First-principles data

We ran HSE on BaAlTe2F [No. 123] (on the lattice of BaScTe2F) and found that its average DOS within approximately ±0.2 eV of the Fermi level is 0.199 states/eV per atom.

We ran HSE on Ca2CoI6 [No. 162] (at 1 GPa) and found that its net spin moment is 0.33 μB/atom.

When ZnO [No. 87] is calculated with r2SCANh, the calculated E_g (direct) is 2.362 eV. When ZnO (P63mc) is measured, the band gap is 3.4 eV (0 K).

When YAgSe2 [C2/m] (-1.5% biaxial strain in the (100) plane) is calculated with TPSSh, the calculated E_gap is 2.29 eV.

We ran optPBE-vdW on FeCoNi5 [No. 160] and found that its average DOS within approximately ±0.2 eV of the Fermi level is 1.157 states/eV per atom, its spin polarization around the Fermi energy is -68.24 % and its largest atomic spin magnetic moment is 2.408 μB.

When MgCd3Se3Te [No. 25] (+1% biaxial strain in the (001) plane) is calculated with SOGGA, the calculated E_gap is 0.00 eV.

When Gd2S3-type Y2O3 (-2% uniaxial strain along [010]) is calculated with PET-OMat-S (machine-learned potential), the cell volume per atom is 12.9 Å³ per atom. Experiment gives unstrained Y2O3 (Ia-3) a volume of 14.87 Å³/atom (diffraction).

We ran HSE on PbSn2HgSe4 [Cmmm] (remark: doubtful: it includes the strain energy of another functional's geometry) and found that its E_form is -0.37 eV atom⁻¹.

When SrPbHf2O6 [No. 51] (Pmma order with 33% unlike pairs) is calculated with r²SCAN, the optical transition energy (median) is 7.663 eV and the energy per atom referenced to the Imm2 atomic arrangement is 0.037 meV per atom.

When NbW3Se8 [No. 25] is calculated with HSE06+D3(BJ), the calculated E_gap is 0.00 eV.

We ran BEEF-vdW on Mo3MnAl2C2 [No. 156] and found that its net spin moment is 0.24 μB/atom.

When Zr6GaN [No. 148] (on the lattice of Ti6GaN) is calculated with r²SCAN, the average DOS within approximately ±0.2 eV of the Fermi level is 0.733 states/eV per atom.

When Ti2WCr3 [No. 123] is calculated with GGA-PBEsol (remark: without LO-TO splitting), the ω_max(Γ) is 294 1/cm.

We ran rev-vdW-DF2 on W4Se5S3 [Cm] (+1.5% uniaxial strain along [010]) and found that its strain-induced change in total energy is 2.533 meV per atom and its uniaxial stress (tension positive) is 2.789 GPa.

When Zn2P2O7 [No. 14] is calculated with GGA-PBEsol, the cell volume per atom is 11.0 Å³ per atom. Experiment gives Zn2P2O7 (C2/c) a volume of 11.02 Å³/atom (350 K, diffraction).

When Sc4Ni6SiGe [No. 164] (+0.8% uniaxial strain along [11-20]) is calculated with r²SCAN, the cell volume per atom is 13.9 Å³ per atom.